{"compound": "Pt₄Mo", "space_group": "R-3m", "method": "HSE", "calculated band gap E_g [eV]": 0.00}
{"compound": "Al₂NbZr₃C₂", "space_group": "P3m1", "method": "PET-OMat-S (machine-learned potential)", "remark": "without LO-TO splitting", "highest phonon wavenumber at q = 0 (without LO–TO splitting) [cm^-1]": 600}
{"compound": "alpha-PbO2", "space_group": "Pbcn", "system": "+0.8% uniaxial strain along [001]", "method": "r²SCAN", "atomic volume [Å3/atom]": 13.8, "expt.": "unstrained PbO2 (Pbcn): volume 13.49 Å³/atom (diffraction)"}
{"compound": "VNbIr₂O₈", "space_group": "Pmmm", "method": "r²SCAN", "remark": "doubtful: the cell isn't fully relaxed", "electronic DOS in a window of about ±0.4 eV centered on the Fermi energy [states/eV per atom]": 0.391, "spin polarization P close to the Fermi level [%]": 29.07, "maximum site-projected spin moment [μ_B]": 1.021}
{"compound": "MgAg2SnS4", "space_group": "P-42m", "method": "r²SCAN", "electron band mass [m₀]": 0.20}
{"compound": "TiCo2", "space_group": "C2/m", "method": "GGA-PBEsol", "compression modulus [GPa]": 212}
{"compound": "Sb₂SeO₆", "space_group": "Ccce", "method": "TASK", "remark": "doubtful", "electron band mass [m₀]": 0.63}
{"compound": "Hf3VO8", "space_group": "Pm", "method": "MS1", "magnetic moment [μB per atom]": 0.08}
{"compound": "Al₂GaN₃", "space_group": "Amm2", "method": "r²SCAN", "atomic volume [Å3/atom]": 10.2}
{"compound": "C10H10Br4N2Pt", "space_group": "C2/m", "system": "on the lattice of C10H10Cl4N2Pt", "method": "HSE06+D3(BJ)", "calculated E_g^dir [eV]": 1.926}
{"compound": "CuClI", "space_group": "P1", "system": "P1 order with 62% unlike pairs", "method": "GGA-PBEsol", "atomic volume [Å3/atom]": 27.0}
{"compound": "CrNaSe₂", "space_group": "P-3m1", "system": "at 1.5 GPa", "method": "MACE-MPA-0 (machine-learned potential)", "atomic volume [Å3/atom]": 20.7, "expt.": "CrNaSe2 (R-3m) at ambient pressure: volume 20.50 Å³/atom (300 K, diffraction)"}
{"compound": "C₁₁H₂₄Cl₆Tl₂Te₂", "space_group": "P-1", "method": "HSE06+D3", "calculated band gap E_g [eV]": 3.56}
{"compound": "chalcopyrite CuGaTe2", "space_group": "I-42d", "system": "-0.5% uniaxial strain along [110]", "method": "r²SCAN", "electron band mass [m₀]": 0.07}
{"compound": "TaNiPt", "space_group": "C2/m", "method": "r²SCAN", "distance from tantalum to the closest atom in its first coordination shell [angstrom]": 2.506, "first-shell Ta bond distance (max.) [angstrom]": 2.825}
{"compound": "Pd₅MnSi", "space_group": "P4/mmm", "system": "+3.6% biaxial strain in the (001) plane", "method": "TPSS", "electronic DOS in a window of about ±0.2 eV centered on the Fermi energy [states/eV per atom]": 0.333, "spin polarization P close to the Fermi level [%]": 10.96, "maximum site-projected spin moment [μ_B]": 3.999, "E_strain [meV per atom]": 23.88, "average in-plane stress (tensile positive) [GPa]": 6.525}